{"formula": "Cs2AgBiI2Br4", "sg": "I4/mmm", "xc": "PBEsol", "V/N [Å3/atom]": 37.5}
{"formula": "Zn5SSe2Te2", "sg": "I-4m2", "xc": "PBEsol", "V/N [Å3/atom]": 23.8}
{"formula": "Fe9PtPd2", "sg": "P-3m1", "xc": "PBEsol", "V/N [Å3/atom]": 12.3}
{"formula": "In5S7", "sg": "C2/m", "xc": "r²SCAN", "V/N [Å3/atom]": 22.8}
{"formula": "SrPSe3", "sg": "P21/c", "experimental value": "volume = 26.68 Å³/atom (diffraction)", "xc": "PBEsol", "V/N [Å3/atom]": 25.9}
{"formula": "InSbSe3", "sg": "Pnma", "xc": "PET-OMAD-S (machine-learned potential)", "V/N [Å3/atom]": 26.4}
{"formula": "Ti2ZrHfSe8", "sg": "C2/m", "xc": "r2SCAN+rVV10", "V/N [Å3/atom]": 23.7}
{"formula": "MoW2ZrSe5S3", "sg": "Pm", "xc": "GFN1-xTB (tight binding)", "remark": "doubtful: it relaxed to a cell whose proportions differ from the given one's by over 8%", "V/N [Å3/atom]": 19.5}
{"formula": "Bi3SbS2Se4", "sg": "Pm", "xc": "r2SCAN+D3(BJ)", "V/N [Å3/atom]": 27.6}
{"formula": "NiIrSe4", "sg": "C2/m", "xc": "r2SCAN+D3(BJ)", "V/N [Å3/atom]": 19.0}
{"formula": "HgMgGe2As4", "sg": "C2", "xc": "GAM", "V/N [Å3/atom]": 27.0}
{"formula": "Ti2Pt2Pd", "sg": "P4/mbm", "xc": "EAM (force field)", "V/N [Å3/atom]": 16.9}
{"formula": "SnS", "sg": "Cmc21", "experimental value": "SnS (Pnma): volume = 24.31 Å³/atom (diffraction)", "xc": "rVV10", "V/N [Å3/atom]": 26.0}
{"formula": "As2SO2", "sg": "C2", "xc": "SevenNet-l3i5+D3(BJ) (machine-learned potential)", "V/N [Å3/atom]": 19.1}
{"formula": "La6P5S", "sg": "C2/m", "xc": "r2SCAN+D4", "V/N [Å3/atom]": 27.3}
{"formula": "SrCa5Ir2O12", "sg": "P1", "xc": "MACE-MPA-0 (machine-learned potential)", "V/N [Å3/atom]": 14.6}
{"formula": "Cu3CoTi4", "sg": "I4mm", "xc": "EAM (force field)", "V/N [Å3/atom]": 14.7}
{"formula": "LaPt2Au2", "sg": "Immm", "xc": "vdW-DF", "V/N [Å3/atom]": 22.0}
{"formula": "MgNa4SiGeSe6", "sg": "P1", "xc": "HSE06", "V/N [Å3/atom]": 24.1}
{"formula": "Ni4YSb2", "sg": "P42/mnm", "xc": "r2SCAN+rVV10", "V/N [Å3/atom]": 15.9}
{"formula": "Ag2Au2Ti3Zr5", "sg": "Imm2", "xc": "PET-OMat-S (machine-learned potential)", "V/N [Å3/atom]": 19.9}
{"formula": "Ca3AlO", "sg": "Pm-3m", "xc": "r2SCAN-L", "V/N [Å3/atom]": 22.2}
{"formula": "Cs2Li2SiO4", "sg": "P-1", "xc": "r²SCAN", "V/N [Å3/atom]": 16.0}
{"formula": "Pd6SeS", "sg": "Amm2", "xc": "HSE06", "V/N [Å3/atom]": 16.1}
{"formula": "TaV4Mo5", "sg": "P4/mmm", "xc": "PBEsol", "V/N [Å3/atom]": 14.5}
{"formula": "D022 VPd3", "sg": "I4/mmm", "experimental value": "volume = 14.34 Å³/atom (diffraction)", "xc": "BLYP", "remark": "not the ground state; doubtful", "V/N [Å3/atom]": 15.6}
{"formula": "Pb2SSe", "sg": "P4/nmm", "xc": "PBEsol", "V/N [Å3/atom]": 27.1}
{"formula": "calcium fluoride", "sg": "P42/mnm", "experimental value": "CaF2 (Fm-3m): volume = 13.59 Å³/atom (diffraction)", "xc": "PET-OMat-S+D3(BJ) (machine-learned potential)", "V/N [Å3/atom]": 16.1}
{"formula": "AlAu2Zr", "sg": "Fm-3m", "xc": "r²SCAN", "V/N [Å3/atom]": 18.1}
{"formula": "Pb2AlZr5", "sg": "I4/mcm", "xc": "MACE-MPA-0 (machine-learned potential)", "V/N [Å3/atom]": 22.6}
{"formula": "RhNi3Mo4Ti8", "sg": "Pm-3m", "xc": "PBEsol", "V/N [Å3/atom]": 14.2}
{"formula": "Al2In4P3Sb2As", "sg": "R3", "xc": "r²SCAN", "V/N [Å3/atom]": 27.1}